Computed values

PdSnSe4 in P2/m, sheet, 1 layer by TM -> E_vac − E_VBM 5.7 eV
Al5 Co1 in P-3m1, Ge-for-Al substitution (site 2 of 3), substituted fraction x = 1/20 by SevenNet-0 (machine-learned potential) -> substitutional energy 0.1 eV
MgY2 in Cmcm by r²SCAN+D3(BJ)-ATM -> volume 29 Å³ per atom
Pb2 S1 Se1 in P4mm, Cl-for-S substitution, substituted fraction x = 1/8 by DFT-HSE06 -> calculated maximum gap around the Fermi energy 0.335 eV, calculated energy of the lowest unoccupied state relative to the highest occupied state 0.000 eV [experimental value: undoped PbS0.5Se0.5 (alloy, Fm-3m): band gap = 0.33 eV (300 K)]